Comparing methods with experiment: lattice constant a

HoNiB4 (I4/mmm)
- calculated, DFT (PBE): 7.51 Å
- expt.: 7.505 Å (298 K)

SmCo4B4 (P42/n)
- calculated, DFT (PBE): 7.009 Å
- expt.: 7.037 Å (298 K)

NiTe2 (Pa-3)
- calculated, DFT (r2SCAN): 6.39 Å
- calculated, PBE+D3(BJ): 6.324 Å
- calculated, DFT (PBEsol): 6.31 Å
- expt.: 6.374 Å (pyrite, synthesized under high pressure)

PuGa2 (P6/mmm)
- calculated, DFT (PBEsol): 4.512 Å
- expt.: 4.248 Å

TiCd (P4/nmm)
- calculated, DFT (r2SCAN): 2.892 Å
- calculated, DFT (PBE): 2.906 Å
- calculated, DFT (PBEsol): 2.864 Å
- expt.: 2.904 Å (X-ray powder photographs)

Ba5Ta4O15 (P-3m1)
- calculated, r2SCAN+D3: 5.783 Å
- calculated, DFT (PBE): 5.839 Å
- calculated, PBE0: 5.791 Å
- calculated, HSE06+D3: 5.74 Å
- calculated, BEEF-vdW: 5.86 Å
- calculated, B3LYP: 5.853 Å
- calculated, DFT (LDA): 5.712 Å
- calculated, vdW-DF2: 5.941 Å
- expt.: 5.789 Å (298 K, powder X-ray diffraction)
- expt.: 5.79 Å (Ba5Ta4O15 type)
- expt.: 5.776 Å (diffraction)

YbB12 (Fm-3m)
- calculated, DFT (PBEsol): 7.432 Å
- calculated, DFT (r2SCAN): 7.463 Å
- expt.: 7.469 Å (cubic UB12-type, quoted from earlier work)

Heusler ScCu2In
- calculated, DFT (PBEsol): 6.317 Å
- calculated, DFT (r2SCAN): 6.362 Å
- calculated, DFT (PBE): 6.43 Å
- expt.: 6.362 Å (MnCu2Al type)

AuAgF6 (R-3)
- calculated, DFT (PBEsol): 5.68 Å
- calculated, DFT (r2SCAN): 5.458 Å
- expt.: 5.284 Å (299 K, synchrotron powder XRD)
- expt.: 5.283 Å

SrAl2H2 (P-3m1)
- calculated, DFT (PBEsol): 4.505 Å
- expt.: 4.528 Å
- expt.: 4.525 Å (diffraction)

Tl2CdSnTe4 (I-42m)
- calculated, DFT (PBE): 8.69 Å
- expt.: 8.425 Å

octahydridosilsesquioxane (Si2O3H2) (R-3)
- calculated, HSE06+D3: 9.059 Å
- expt.: 9.047 Å (100 K, diffraction)
- expt.: 9.131 Å (diffraction)

shandite Rh3Sn2S2 (R-3m)
- calculated, DFT (PBEsol): 5.628 Å
- calculated, DFT (r2SCAN): 5.693 Å
- expt.: 5.612 Å (293 K, X-ray diffraction)
- expt.: 5.627 Å (trigonal)

PtIn2 (Fm-3m)
- calculated, DFT (PBEsol): 6.373 Å
- calculated, DFT (r2SCAN): 6.406 Å
- calculated, DFT (PBE): 6.466 Å
- expt.: 6.353 Å (fluorite)
- expt.: 6.35 Å (C1 (fluorite or antifluorite type))
- expt.: 6.36 Å (CaF2 type)

CaPdF4 (I4/mcm)
- calculated, DFT (r2SCAN): 5.529 Å
- calculated, DFT (PBEsol): 5.529 Å
- expt.: 5.521 Å (KBrF4 type)

Sr3GdRhO6 (R-3c)
- calculated, PBE+U: 9.891 Å
- expt.: 9.784 Å (K4CdCl6 type, powder, X-ray Rietveld refinement)